Calculated properties

When the (0001) face of rhombohedral bismuth in R3̄m, rhombohedral (slab thickness = 3.9 Å) is calculated with DFT-LDA (remark: doubtful: it includes the strain energy of another functional's geometry), the E_surf is 0.3 J/m2. Experiment gives Bi (phase not stated) a mean surface energy of 0.55 J/m² (523 K).
We ran DFT (PBE) on VTaN₂ in Amm2, orthorhombic and found that its mean atomic volume is 10 Å3/atom.
When a neutral Ti antisite on the Zr site in TiZrSi₄ in F222, orthorhombic (simulation box of 36 atoms) is calculated with r2SCAN meta-GGA, the near-Fermi-level density of states (DOS, window half-width ≈ 0.4 eV) is 0.339 states/eV per atom.
When a sheet of 6R-TaSe2 in R3m (3 layers) is calculated with PBE+D3(BJ), the energy of cleavage is 0.7 J/m2.
We ran r2SCAN meta-GGA on Ti-site Bi (site 2 of 2) in Ti₃HfO₈ in Immm, orthorhombic (1 of 9 replaced) (remark: doubtful) and found that its net spin magnetic moment per cell is 0.334 Bohr magnetons and its max. atomic spin moment m_s is 0.066 Bohr magnetons.
When GaAlSr₂Si₂H₂ in Pm, monoclinic is calculated with r2SCAN meta-GGA, the energy of mixing ΔE_mix (reference states: SrAlSiH and SrGaSiH, both in space group P3m1) is 2.024 meV atom⁻¹.
When Zr₂TiHfSr₄O₁₂ in P4/m, tetragonal is calculated with r2SCAN meta-GGA, the formation energy from the elements is -3.6 eV per atom.
When the (001) face of open-framework silicon (Si24) (6.3 Å thick hydrogen-passivated film) is calculated with HSE06 hybrid DFT, the computed minimum vertical band gap is 1.365 eV. In experiments on bulk Si (Cmcm), the smallest direct gap is 1.39 eV (powder, optical absorption edge).
We ran PBE+D3(BJ) on a nanosheet of YLaC₂I₂ in Cm, monoclinic (1 monolayer) and found that its energy of cleavage is 0.3 J/m2.
When MgZn2CdO4 in Pm is calculated with r2SCAN meta-GGA, the electron effective mass m* is 0.23 m0.
We ran DFT (PBEsol) on the (101̄0) face of wurtzite mercury telluride in P6₃mc, hexagonal (slab thickness = 4.0 Å) and found that its IP is 5.0 eV. As measured, HgTe (F-43m) has an ionisation energy of 5.5 eV (photoelectric threshold).
When NiCoW₂ in Pmmm, orthorhombic is calculated with r2SCAN meta-GGA, the near-Fermi-level density of states (DOS, window half-width ≈ 0.4 eV) is 0.684 states/eV per atom.